zinc aluminum tin nitride Zn3Al2Sn3N8 [P-4, tetragonal]; GGA-PBEsol; calculated largest energy gap near the Fermi level: 0.601 eV; calculated energy gap between occupied and unoccupied states: 0.601 eV
cerium bromide CeBr3 [P6_3/m, hexagonal], (10-10) facet, 13.8 Å slab; HSE (remark: doubtful: the cells may be in different spin or electronic states, so their differences needn't come from the stated change); calculated band-gap energy: 4.30 eV [lab value: CeBr3 (P63/m): optical gap 3.6 eV (film, lowest absorption peak)]